DFT results

HSE06 run on Ba2 O5 W1 (Pnma), +0.75% [001]/[100] shear strain finished: calculated energy gap = 4.3 eV; vs measured: unstrained Ba2 O5 W1 (Pnma): band gap = 3.9 eV (powder, UV-vis diffuse reflectance)